Calculated properties

In the lab, unstrained AlLiO2 (P41212) shows a volume of 10.52 Å³/atom (diffraction). We ran rigid-ion Morse (force field) on alpha-AlLiO2 (uniaxial strain ε = -0.5% along [0001]) and found that its volume is 7.9 Å³/atom.
We ran DFT (PBEsol) on Ge2HfO8Zr [#3] (biaxial ε_∥ = -1%, (100) plane) and found that its volume is 12.1 Å³/atom.
We ran PET-MAD-S 1.6 (machine-learned potential) on H2Pb [#92] and found that its volume is 17.0 Å³/atom.
We ran PET-OMat-S (machine-learned potential) on Ge5Sn3 [#156] and found that its volume is 28.5 Å³/atom.
We ran PBE+U on GdWFe11 [Imm2] and found that its volume is 13.1 Å³/atom.
We ran PET-OMat-S (machine-learned potential) on Mg2Cd3SeTe4 [Cm] (-1.5% uniaxial strain along [010]) and found that its volume is 33.9 Å³/atom.
When AlGaN2 [#156] is calculated with DFT (PBE), the volume is 11.2 Å³/atom.
When MgHfTa2O8 [P2] is calculated with DFT (PBE), the volume is 11.8 Å³/atom.
When CdZnGa4O8 [F-43m] is calculated with SevenNet-l3i5 (machine-learned potential), the volume is 11.4 Å³/atom.
We ran DFT (PBEsol) on MoSiAs [P4/nmm] and found that its volume is 15.1 Å³/atom.
When AlCo2Nb [#123] is calculated with PW91, the volume is 13.2 Å³/atom.
We ran r2SCAN meta-GGA on C2GeSn3 [#156] and found that its volume is 19.8 Å³/atom.
When AsNbP3W [#8] (biaxial ε_∥ = +1.2%, (001) plane) is calculated with DFT (PBEsol), the volume is 15.7 Å³/atom.
As measured, AgLi (Pm-3m) has a volume of 15.90 Å³/atom (diffraction). We ran r2SCAN meta-GGA on CsCl-type AgLi and found that its volume is 15.4 Å³/atom.
We ran PET-MAD-S 1.6 (machine-learned potential) on Ag2GePbS4 [#40] and found that its volume is 25.0 Å³/atom.
We ran MACE-MPA-0 (machine-learned potential) on Ba4Zr3TiO12 [P4/mmm] and found that its volume is 14.9 Å³/atom.
When Co2NiSi6 [#164] is calculated with GFN1-xTB (tight binding), the volume is 14.0 Å³/atom.
In experiments on unstrained BaO3Zr (Pm-3m), the volume is 14.73 Å³/atom (diffraction). We ran PET-MAD-S 1.6 (machine-learned potential) on cubic perovskite BaO3Zr (biaxial ε_∥ = +1%, (111) plane) and found that its volume is 15.0 Å³/atom.
When Cd3HgTe6Zn2 [#156] (pressurized to 6 GPa) is calculated with DFT (PBE), the volume is 29.9 Å³/atom.
We ran PET-MAD-S 1.6 (machine-learned potential) on CoGa5Y [#123] (pressurized to 3 GPa) and found that its volume is 16.4 Å³/atom.
Measurements on unstrained O2W (P21/c) find a volume of 11.09 Å³/atom (diffraction). When rutile-type O2W (biaxial ε_∥ = -1.2%, (001) plane) is calculated with DFT (PBEsol), the volume is 10.8 Å³/atom.
We ran DFT (PBEsol) on Ag2HgO4Ti [#164] and found that its volume is 13.7 Å³/atom.
When MnFePdNi5 [P4/mmm] is calculated with DFT (PBE), the volume is 11.9 Å³/atom.
We ran DFT (PBE) on GeSi3 [#156] (biaxial ε_∥ = +2.4%, (0001) plane) and found that its volume is 22.1 Å³/atom.